Simulation summary

[HISS+SOC] Na4UO5 (I4/m): calculated smallest valence-to-conduction band gap at the same k-point = 4.953 eV
[HSE] (010)-oriented MgZn2O3 surface (Cc), 9.6 Å thick film: calculated smallest valence-to-conduction band gap at the same k-point = 3.406 eV; vs lab value: MgZn2O3 (alloy, P63mc): band gap = 3.99 eV (film, optical transmission)
[HLE16] (100)-oriented Ag2SiSe3 surface (Cmc2_1), 18.0 Å thick film: calculated smallest valence-to-conduction band gap at the same k-point = 1.742 eV
[HSE] (11-20)-oriented BaHfAs2 surface (P6_3/mmc), 10.0 Å thick film (remark: doubtful): calculated smallest valence-to-conduction band gap at the same k-point = 0.239 eV
[WC] (110)-oriented delta-TaNO surface, 9.7 Å thick film: calculated smallest valence-to-conduction band gap at the same k-point = 1.980 eV; vs lab value: bulk TaNO (C2/m): smallest direct gap = 2.59 eV (powder, optical)
[r²SCAN] BaAl2S4 (I422): calculated smallest valence-to-conduction band gap at the same k-point = 4.273 eV; vs lab value: BaAl2S4 (cubic, Pa-3): band gap = 4.1 eV
[r²SCAN] CsNa2TaS4 (I-42m), (100) surface, 10.8 Å film: calculated smallest valence-to-conduction band gap at the same k-point = 2.794 eV
[HSE] (100)-oriented GaAl4As2Sb3 surface (I-4m2), 4.2 Å thick film: calculated smallest valence-to-conduction band gap at the same k-point = 1.742 eV
[LDA] CaTl2Br4 (C2/m): calculated smallest valence-to-conduction band gap at the same k-point = 3.337 eV
[HSE] (110)-oriented SnGe3 surface (Pmm2), 7.1 Å layer with hydrogen surface passivation: calculated smallest valence-to-conduction band gap at the same k-point = 2.386 eV
[HSE] SrScCuTe3 (Cmcm): calculated smallest valence-to-conduction band gap at the same k-point = 1.243 eV
[GGA-PBEsol] SrAc2S2H4 (I4/mmm), (100) surface, 4.2 Å film: calculated smallest valence-to-conduction band gap at the same k-point = 2.036 eV
[HSE] TlSbF6 (C2/m), (100) surface, 7.6 Å film: calculated smallest valence-to-conduction band gap at the same k-point = 5.938 eV
[HSE] Li2BaSiTe4 (I-42m), (100) surface, 3.7 Å film: calculated smallest valence-to-conduction band gap at the same k-point = 2.393 eV
[r²SCAN] scheelite-type NaReO4: calculated smallest valence-to-conduction band gap at the same k-point = 3.854 eV
[HSE] Li2TiN2 (P-3m1), (11-20) surface, 6.1 Å film: calculated smallest valence-to-conduction band gap at the same k-point = 2.745 eV